Computed values

Calculations on BaGaGeH (space group P3m1) with MACE-MPA-0 (machine-learned potential) yield an elastic stiffness constant C44 of 32.17 GPa, a VRH Poisson's ratio of 0.218, a longitudinal sound velocity v_l (polycrystalline) of 3.757 km/s, a polycrystalline transverse sound velocity of 2.255 km/s and an elastic Debye temperature θ_D of 266.5 K.
Experiment gives ScN (Fm-3m) a highest zone-centre phonon of 340.7 cm⁻¹ (film, spectroscopic ellipsometry). With PET-OMat-S (machine-learned potential), we obtain for h-ScN (remark: without LO-TO splitting) a highest-frequency Γ mode without LO–TO splitting of 492 cm^-1.
With PBE+D3(BJ), we obtain for In3Al4P3As4 (space group R3m) (pressure: 1.5 GPa) an orientationally averaged effective hole mass (harmonic average) of 0.272 m_0.
Experiment gives Fe (Im-3m) a density of 7.86 g/cm³ (pure) and a = 2.86 Å (8 K, diffraction). With PBEsol, we obtain for alpha-Fe a mass density of 8.582 g/cm3, a mean distance to the closest neighbouring atom of 2.412 Å, a cell parameter a of 2.785 Å and a mean distance between the iron site and the 8 closest atoms of 2.412 Å.
In the lab, InN (F-43m) shows a highest zone-centre phonon of 457 cm⁻¹ (film, Raman scattering). Calculations on InN (+1% biaxial strain parallel to (11-20)) with r2SCAN (remark: without LO-TO splitting) yield a highest-frequency Γ mode without LO–TO splitting of 564 cm^-1.
With AM05, we obtain for L21 Ru2FeSn an elastic Debye temperature θ_D of 411.9 K.
Calculations on LiO (space group P42/mmc) with PBEsol yield a DOS within ~0.2 eV of E_F of 0.382 states/eV per atom and a mean carrier speed at the Fermi energy of 4.417 10⁵ m/s.
Calculations on BaMnSTe (space group Pmm2) with PBEsol yield a mass density of 5.211 g/cm3, a mean distance to the closest neighbouring atom of 2.656 Å, a cell parameter a of 4.397 Å, a unit-cell parameter b of 5.286 Å, a lattice parameter c of 9.651 Å and a mean distance between the manganese site and the 5 closest atoms of 2.611 Å.
Calculations on Ba3Nb2SnO9 (space group P4/mmm) with MACE-MPA-0 (machine-learned potential) yield a Voigt–Reuss–Hill shear modulus of 74.10 GPa, a VRH-averaged elastic modulus E of 186.8 GPa, a VRH Poisson's ratio of 0.261, a longitudinal sound velocity v_l (polycrystalline) of 5.920 km/s, a polycrystalline transverse sound velocity of 3.368 km/s and an elastic Debye temperature θ_D of 456.2 K.
As measured, unstrained TiO2 (P42/mnm) has a volume of 10.40 Å³/atom (diffraction). Calculations on rutile (TiO2) (under uniaxial strain of +2% in the [001] direction) with GFN1-xTB (tight binding) yield a V/N of 9.3 Å3/atom.
With PBEsol, we obtain for Ru2PtNi (space group P4/mmm) (same cell size and shape as Fe2PtNi) a mean distance to the closest neighbouring atom of 2.568 Å and a mean distance between the ruthenium site and the 12 closest atoms of 2.579 Å.
In experiments on SnPd3 (Pm-3m), a = 3.978 Å (ordered Cu3Au type). Calculations on L12 SnPd3 (space group Pm-3m) with PBEsol yield a mass density of 11.58 g/cm3, a mean distance to the closest neighbouring atom of 2.810 Å, a cell parameter a of 3.975 Å and a mean distance between the tin site and the 12 closest atoms of 2.810 Å.
With LDA, we obtain for PbGeAs2 (space group R3m) an enthalpy of formation of 0.13 eV per atom.
When CuCl (F-43m) is measured, the bulk modulus is 39.33 GPa (zincblende, single crystal, adiabatic, ultrasonic pulse). With rev-vdW-DF2, we obtain for zinc-blende CuCl (space group F-43m) a bulk modulus B_0 of 55 GPa.
With EAM (force field), we obtain for CuCoNi (space group I4mm) a lowest optical phonon frequency at Γ (imaginary shown as negative) of 165.9 cm^-1.
Calculations on Li3Ag (space group Fm-3m) (+1.6% biaxial strain parallel to (001)) with BLYP (remark: without LO-TO splitting) yield a highest-frequency Γ mode without LO–TO splitting of 352 cm^-1.
Calculations on Ti2WGe6 (space group C222) (+3% biaxial strain parallel to (001)) with r2SCAN yield a calculated band-gap energy of 0.00 eV.
With r2SCAN+SOC, we obtain for Ba2CuSe3 (space group P-6) (at 4.5 GPa) (remark: doubtful: the average over energy may be far from the value at the Fermi level itself, and can even change the other way) a DOS within ~0.2 eV of E_F of 0.955 states/eV per atom.
With PBEsol, we obtain for a two-dimensional structure of TaMoS4 (strained +1.6% along both in-plane axes) an E_vac − E_F of 6.04 eV.
With PET-OMat-S (machine-learned potential), we obtain for LiScCo4Se8 (space group F-43m) a Voigt–Reuss–Hill shear modulus of 6.35 GPa, a VRH-averaged elastic modulus E of 18.50 GPa, an elastic stiffness constant C11 of 73.94 GPa, an elastic stiffness constant C12 of 68.00 GPa, an elastic stiffness constant C44 of 10.51 GPa and a VRH Poisson's ratio of 0.456.
Calculations on NaCl-type SrSe (under uniaxial strain of +1.2% in the [001] direction) with GLLB-SC (remark: doubtful) yield an electron effective mass of 0.41 m_0.
Calculations on Mg6ZnS7 (space group R-3m) (-2.25% biaxial strain in the (0001) plane, other dimensions held) with r2SCAN yield a calculated band-gap energy of 2.39 eV.
With MACE-MPA-0+D3(BJ) (machine-learned potential), we obtain for TiSnSi2O8 (space group C2) an enthalpy of formation of -2.62 eV per atom.
Calculations on NiAgCu4 (space group Pm) with PBE yield a V/N of 12.7 Å3/atom.
Calculations on anhydrite (CaSO4) (space group Cmcm) (under uniaxial strain of -0.8% in the [100] direction) with LDA yield an electron effective mass of 0.53 m_0.
With MACE-MPA-0 (machine-learned potential), we obtain for MoNbN2 (space group P3m1) (pressure: 10 GPa) a V/N of 11.9 Å3/atom.
With PBEsol, we obtain for a two-dimensional structure of CuInSe2 (remark: doubtful: it includes the strain energy of another functional's geometry) an enthalpy of formation of -0.21 eV per atom.
Calculations on Sc3Y2N5 (space group I4/mmm) with PBEsol (remark: without LO-TO splitting) yield a highest-frequency Γ mode without LO–TO splitting of 628 cm^-1.
With PET-OMat-S (machine-learned potential), we obtain for HfZrWMo3 (space group R3m) a lowest optical phonon frequency at Γ (imaginary shown as negative) of 126.1 cm^-1.
Calculations on ordered InP0.5As0.5 (space group F-43m) (-2.4% biaxial strain parallel to (001)) with GFN1-xTB (tight binding) yield a V/N of 26.8 Å3/atom.
Calculations on a sheet of Cu2WS2Se2 (-1.6% biaxial strain in its plane) with HSEsol (remark: doubtful: the step to a band edge, which was taken from another method's bands, may not hold here) yield an ionisation energy of 6.28 eV.
Calculations on InAlS3 (space group P6_3/mmc) (under uniaxial strain of -1% in the [11-20] direction) with LDA yield a V/N of 19.9 Å3/atom.